AlGaAsSb (R3m) (uniaxially strained by -2% along [0001]) was studied in GGA-PBEsol, where its lowest zone-centre optic mode frequency (negative when imaginary) equals 49.18 cm^-1.

MoCrN2 (Cm) (ε_biax = +1.2% in the (100) plane) was studied in GGA-PBEsol (remark: doubtful: the cells may differ in a second way, such as a distortion that only some of them made, so their differences needn't come from the stated change), where its D(E) averaged from about 0.4 eV below to about 0.4 eV above E_F equals 0.545 states/eV per atom and its energy relative to the unstrained structure equals 4.489 meV/atom.

GeBiSbTe4 (I-4m2) was studied in GGA-PBE, where its unit-cell parameter a equals 6.180 Å, its c-axis lattice parameter equals 12.15 Å, its density equals 6.541 g cm⁻³ and its average nearest-neighbor distance ⟨d_NN⟩ equals 3.047 Å.

Within HSE06, a sheet of GeSc2Te4 (+1.6% uniaxial strain along a shortest lattice vector) is found to have a calculated band gap of 1.34 eV.

Sb2SSeTe (R3m) (ε_biax = +1.5% in the (0001) plane) was studied in revPBE+D3(BJ), where its directionally averaged hole effective mass (harmonic mean) equals 0.198 mₑ.

Within vdW-DF-C09, Ni3Sn3Sb (Cm) is found to have a cell volume per atom of 17.9 Å3/atom.

Co6MgSi4Ge2 (P3m1) (ε_biax = +1% in the (0001) plane) was studied in BLYP, where its calculated band gap equals 0.00 eV.

An atomically thin sheet of As4P3Br3 (uniaxial Δa/a_0 = -2.4%, with a the shortest lattice vector) was studied in HSE06@PBE, where its calculated direct gap E_g,dir equals 1.779 eV.

In4AlP3As2 (R3m) (-2.4% biaxial strain in the (0001) plane) was studied in GGA-PBE, where its cell volume per atom equals 25.5 Å3/atom.

Within GGA-PBEsol, TaAlLi4O6 (Amm2) (ε_biax = -3% in the (100) plane) is found to have a unit-cell parameter a of 4.034 Å, a cell parameter along the b axis of 10.02 Å, a c-axis lattice parameter of 5.991 Å, a density of 4.549 g cm⁻³, an average nearest-neighbor distance ⟨d_NN⟩ of 1.851 Å and a minimum first-shell coordination distance d_min of Li of 1.866 Å.

InAl2BN4 (Cm) was studied in r2SCAN+rVV10, where its calculated band gap equals 1.93 eV.

Within SevenNet-l3i5+D3(BJ) (machine-learned potential), defect chalcopyrite Ga2CdSe4 is found to have a cell volume per atom of 25.6 Å3/atom. In experiments on it, the volume is 25.28 Å³/atom (diffraction).